HSE06@PBE gives a sheet of InS (P63/mmc) (4 layers) an electron affinity of 4.56 eV. PBE gives TiNbH₄ (R3̄m, No. 166) a density of states within about 0.4 eV of the Fermi level of 0.391 states/eV per atom. LDA predicts that the (0001) surface of RuCo2 (P-3m1) (12.2 Å film) (remark: not the ground state) has a density of states at the Fermi level of 1.729 states/eV per atom, a spin polarisation near the Fermi level of -32.21 % and a largest spin moment on one atom of 1.331 μB. r2SCAN predicts that a neutral missing Ga atom (V(Ga)) in GaAlBAs₃ (P3m1, No. 156) (24-atom cell, chemical potentials of the pure elements) has a formation energy of 3.12 eV. PBEsol predicts that a (001) film of MnO (about 11 Å thick) (remark: not the ground state) has a work function of 3.08 eV. r2SCAN+D3(BJ) gives Bi₂Sb₂Se₃TeS₂ (Pm, No. 6) (remark: doubtful: it includes the strain energy of another functional's geometry) an energy of mixing from Bi2Sb2Se3Te3 and Bi2Sb2Se3S3 in the R3m structure of 4.503 meV/atom. PBEsol predicts that Li3TlTeSe2 (P4/mmm) (remark: doubtful: the cell and its end members may not have kept one structure) has an energy of mixing from Li3TlTe3 and Li3TlSe3 in the Pm-3m structure of 20.45 meV/atom. LDA predicts that a (001) slab of Fe₂Si (diiron silicide) (I4/mmm, No. 139) (t_film = 8.8 Å) has a work function of 4.56 eV. PBEsol gives neutral interstitial H (Hᵢ) in RuIr (P4/mmm, No. 123) (32-atom supercell) (remark: doubtful: the result may have an error that comes from the set-up or the analysis) a density of states within about 0.4 eV of the Fermi level of 0.873 states/eV per atom. PBEsol gives hcp iridium (P6₃/mmc, No. 194) a volume of 14.1 Å³ per atom. In experiments on Ir (Fm-3m), the volume is 14.15 Å³/atom (diffraction). PBEsol gives a (112̄0)-oriented wurtzite cadmium telluride surface (P6₃mc, No. 186) (t_film = 9.2 Å) a surface energy of 0.23 J/m². r2SCAN predicts that a (001)-oriented Sc₂AlN₃ surface (C2/m, No. 12) (t_film = 11.8 Å) has a mean distance to the nearest neighbour of 2.073 Å, a distance between the film's outermost nuclei of 10.49 Å and a shortest distance between two atoms of 2.012 Å. PBE gives Ga substituting for Si (Ga(Si)) (site 1 of 3) in orthorhombic barium disilicide (1 in every 16 substituted) (remark: doubtful: the moment doesn't fit the electron count, so bands are partly filled on this k-mesh) a net spin moment of the cell of 0.667 μB and a largest spin moment on one atom of 0.047 μB. PBE predicts that a (110)-oriented MgCuSn surface (F4̄3m, No. 216) (t_film = 11.0 Å) (remark: doubtful) has a density of states within about 0.2 eV of the Fermi level of 0.340 states/eV per atom. MS2 gives IrO2 (P42/mnm) (under +0.75% of biaxial strain in the (001) plane) a density of states within about 0.4 eV of the Fermi level of 0.478 states/eV per atom. rigid-ion Morse (force field) gives Ca₂TiSnO₆ (I4/m, No. 87) (remark: doubtful: the cell and its end members may not have kept one structure) an energy of mixing from CaTiO3 and CaSnO3 in the I4/mcm structure of 0.922 meV/atom. vdW-DF gives a (111)-oriented Ag₃Zn surface (Pm3̄m, No. 221) (t_film = 6.9 Å) a surface energy of 0.82 J/m². r2SCAN gives TiNbGe2Si2 (C2) (remark: doubtful: it includes the strain energy of another functional's geometry) a formation energy of -0.40 eV per atom. HSEsol gives a 2D form of β-vanadium pentoxide (P2₁/m, No. 11) (N = 2 layers) a theoretical band gap of 2.89 eV. Experimentally, bulk V2O5 (Pmmn) has a band gap of 2.3 eV. PBEsol gives a neutral missing Nb atom (V(Nb)) in ZrNb₂ (Fd3̄m, No. 227) (24-atom supercell) a mean outward shift of the defect site's first shell of neighbours of -0.350 Å and a largest shift of a host atom of 0.406 Å. MACE-MPA-0 (machine-learned potential) predicts that InGaAl₄N₆ (Cm, No. 8) has a formation energy of -1.03 eV per atom. SevenNet-l3i5 (machine-learned potential) predicts that Tl₂AgTiF₆ (Fm3̄m, No. 225) has a formation energy of -2.30 eV per atom. LDA predicts that the (10-10) surface of Pb2SnSeTe2 (P-3m1) (7.8 Å film) has a surface energy of 0.46 J/m². PBE gives a (100)-oriented monoclinic gallium oxide surface (t_film = 12.1 Å) an electron affinity of 5.00 eV. Experiment gives it an electron affinity of 4 eV (single crystal, (100) face, photoemission spectroscopy). PBE predicts that the (11-20) surface of Al2PAs (R3m) (6.0 Å film) has a mean distance to the nearest neighbour of 2.385 Å, a distance between the film's outermost nuclei of 4.526 Å and a shortest distance between two atoms of 2.337 Å. MACE-MPA-0 (machine-learned potential) predicts that ordered Ta₀.₅Nb₀.₅N (Imm2, No. 44) has a shear modulus (Hill average) of 172.7 GPa and a Young's modulus (Hill average) of 453.8 GPa. PBE gives ordered W₀.₅Mo₀.₅ (Cmmm, No. 65) a density of states within about 0.2 eV of the Fermi level of 0.525 states/eV per atom and a mean Fermi velocity of 7.813 10⁵ m/s. PBEsol gives Mg₃ZnSn₂Si₂O₁₂ (R3, No. 146) a formation energy of -2.36 eV per atom. PET-OMAD-S (machine-learned potential) predicts that CdIn2 (C2/m) (remark: doubtful: it relaxed to a cell whose proportions differ from the given one's by over 8%) has a formation energy of 0.02 eV per atom. PBEsol gives TaC (P63mc) (remark: doubtful) a density of states within about 0.2 eV of the Fermi level of 0.355 states/eV per atom. PBEsol predicts that the (11-20) surface of CsICl2 (R-3m) (9.0 Å film) (remark: doubtful: it includes the strain energy of another functional's geometry) has a surface energy of 0.07 J/m². PBE+D3 gives CuPt-ordered Ga₀.₅Al₀.₅As a theoretical band gap of 0.63 eV.